Al₃P₂As(100) surface in I-4m2, film 5.9 angstroms in thickness
functional: r2SCAN+D3(BJ)
electron affinity χ: 5.10 eV

KCl(001) surface, film 18.7 angstroms in thickness
functional: PBE+D3(BJ)
electron affinity χ: 1.14 eV
measured: KCl (Fm-3m): electron affinity 0.4 eV

H₄NBr phase IV(110) surface, film 5.6 angstroms in thickness
functional: PBE0@PBE
electron affinity χ: 1.24 eV

InP(110) surface, film 6.3 angstroms in thickness
functional: PBE+D3(BJ)
electron affinity χ: 4.52 eV
measured: electron affinity 4.38 eV (single crystal, (110) face, photoelectric threshold minus gap)

ordered SnS₁.₅Se₀.₅ in Pm, 2D slab, 2-layer stack
functional: PBE+D3(BJ)
remark: doubtful
electron affinity χ: 5.45 eV

LuScO₃(11-20) surface in P3m1, film 3.4 angstroms in thickness
functional: LDA
electron affinity χ: 2.33 eV

4H-SiC(10-10) surface, 10.7 Å slab, dangling bonds saturated with H
functional: PBEsol
electron affinity χ: 2.52 eV

BaSnO2 in P21/c, (010) surface, 5.5 Å film
functional: PBEsol
electron affinity χ: 0.96 eV

MgPbSeTe in R3m, (11-20) surface, 6.4 Å film
functional: PBE
electron affinity χ: 3.86 eV

3R-MoTe₂, 2D slab, 1L
functional: LDA
electron affinity χ: 3.94 eV
measured: MoTe2 (P63/mmc): electron affinity 4.14 eV (film, 5.6 nm, UPS valence edge combined with the Tauc gap)

MoSSe in P-3m1, 2D slab, 2-layer stack
functional: vdW-DF-cx
remark: doubtful
electron affinity χ: 5.03 eV

beta-CsCl(110) surface, film 14.6 angstroms in thickness
functional: PBE
electron affinity χ: 1.18 eV

CdSnS₂ in R3m, 2D slab, 3-layer stack
functional: r2SCAN+D3(BJ)
remark: doubtful
electron affinity χ: 6.09 eV

ordered Ba₀.₅Sr₀.₅HfO₃(100) surface in I-42m, film 11.6 angstroms in thickness
functional: PBE
electron affinity χ: 2.09 eV

ZrO2 in Pca21, (100) surface, 5.3 Å film
functional: r2SCAN+rVV10
remark: doubtful: the cells may differ in a second way, such as a distortion that only some of them made, so their differences needn't come from the stated change
electron affinity χ: 3.46 eV
measured: ZrO2 (phase not stated): electron affinity 2.07 eV

β-GaSe in P6₃/mmc, 2D slab, 2-layer stack
functional: r2SCAN+D3(BJ)
electron affinity χ: 3.77 eV
measured: GaSe (phase not stated): electron affinity 3.35 eV